We ran DFT (r2SCAN) on SrCa<sub>3</sub>Zn<sub>6</sub>Ga<sub>2</sub> [R3m] and found that its wavenumber of the lowest-lying optical phonon at the Brillouin zone centre (negative if imaginary) is 60.09 cm⁻¹.
We ran SG4 on CaScSe2 [P4/mmm] and found that its volume is 22.0 Å3/atom.
We ran DFT (r2SCAN) on In<sub>2</sub>AlGaN<sub>3</sub>Sb [Cm] (remark: without LO-TO splitting) and found that its highest Γ-point phonon frequency is 782 cm⁻¹.
When Ti3Mn2Pd [P4/mmm] (on the lattice of Hf3Mn2Pd) is calculated with SevenNet-0 (machine-learned potential), the wavenumber of the lowest-lying optical phonon at the Brillouin zone centre (negative if imaginary) is -66.75 cm⁻¹.
We ran DFT-PBEsol on WRuIr<sub>2</sub> [P4/mmm] (on the lattice of WRuNi2) and found that its density of electronic states g(E) within roughly 0.2 eV on either side of the Fermi level is 0.446 states/eV per atom, its mean magnitude of the group velocity on the Fermi surface is 6.193 10⁵ m/s, its orientationally averaged unscreened plasma frequency is 6.660 eV, its ω<sub>p</sub> (basal plane) is 6.524 eV, its c-axis Drude plasma frequency is 6.925 eV and its (ρλ)_avg over directions is 8.918 10⁻¹⁶ Ω m².
We ran BEEF-vdW on Nb6CN2 [P312] and found that its density of electronic states g(E) within roughly 0.2 eV on either side of the Fermi level is 0.349 states/eV per atom.
When Ca<sub>3</sub>Al<sub>4</sub>Ga<sub>2</sub> [P-62m] is calculated with MACE-MPA-0 (machine-learned potential), the elastic stiffness coefficient c<sub>44</sub> is 36.20 GPa, the isotropic Poisson ratio (VRH) is 0.246, the aggregate compressional wave velocity V<sub>P</sub> is 5.280 km s⁻¹, the polycrystalline shear wave velocity is 3.065 km s⁻¹ and the Θ<sub>D</sub> (elastic) is 362.9 K.
We ran DFT-PBEsol on Ag2RhO2F [P-3m1] and found that its volume is 12.4 Å3/atom.
When In<sub>2</sub>TaNbO<sub>8</sub> [P2] (-1.5% biaxial strain in the (010) plane) is calculated with DFT (LDA), the calculated bandgap is 3.40 eV.
We ran AM05 on BaGeSi [P-6m2] and found that its calculated bandgap is 0.00 eV.
We ran HSE06+D3(BJ) on IO<sub>2</sub>F [Cc] (remark: doubtful: it relaxed to a cell whose proportions differ from the given one's by over 8%) and found that its wavenumber of the lowest-lying optical phonon at the Brillouin zone centre (negative if imaginary) is 85.86 cm⁻¹.
We ran DFT-PBEsol on CaSb<sub>2</sub>S<sub>3</sub>O [Cm] and found that its m<sub>e</sub>* is 0.46 m0.
We ran optB88-vdW on YHSeS [Pm] and found that its hole effective mass (harmonic mean over directions) is 0.582 m0 and its mixing energy relative to YHSe<sub>2</sub> and YHS<sub>2</sub> in the Pmn21 structure is 9.243 meV per atom.
When InAl<sub>2</sub>As<sub>3</sub> [I-4m2] (on the lattice of InAl2P3) is calculated with TPSS, the calculated bandgap is 1.27 eV.
When AlP [P4<sub>2</sub>/mnm] (+3% uniaxial strain along [001], other dimensions held) is calculated with GW (G0W0@r²SCAN), the calculated bandgap is 2.52 eV. As measured, unstrained AlP (cubic, F-43m) has a band gap of 2.42 eV.
When Cs<sub>2</sub>TaOBrCl<sub>4</sub> [I4mm] is calculated with DFT (LDA) (remark: doubtful), the m<sub>e</sub>* is 1.26 m0.
When In<sub>2</sub>Al<sub>2</sub>P<sub>3</sub>As [Pmm2] is calculated with PET-OMat-S+D3(BJ) (machine-learned potential), the average lattice thermal conductivity at 300 K is 18.77 W/m·K and the average lattice thermal conductivity of the isotopically pure crystal at 300 K is 18.81 W/m·K.
We ran SevenNet-0+D3(BJ) (machine-learned potential) on LaYO<sub>3</sub> [P6<sub>3</sub>/mmc] and found that its E<sub>f</sub> is -3.58 eV/atom.
We ran r²SCAN+D3(BJ) on NbRu<sub>2</sub>Al [Fm-3m] and found that its volume is 14.4 Å3/atom. Experiment gives it a volume of 14.43 Å³/atom (diffraction).
We ran hybrid DFT (HSE06) on BeAg₂TiSe₄ [I-4] (under an applied pressure of 2 GPa) and found that its calculated bandgap is 1.99 eV.
When CdScAlSe<sub>3</sub>Te [P1] is calculated with DFT-PBEsol, the m<sub>e</sub>* is 0.50 m0.
We ran hybrid DFT (HSE06) on Cs2TaOBr4Cl [I4mm] and found that its calculated bandgap is 3.24 eV.
When SrHfO<sub>3</sub> [R3c] (on the lattice of SrTiO3) is calculated with DD-RSH-CAM, the calculated bandgap is 7.60 eV. Experimentally, unstrained SrHfO3 (cubic perovskite, Pm-3m) has a band gap of 6.1 eV.
We ran SevenNet-l3i5 (machine-learned potential) on ZnTlAlSeTe<sub>3</sub> [P1] and found that its volume is 32.1 Å3/atom.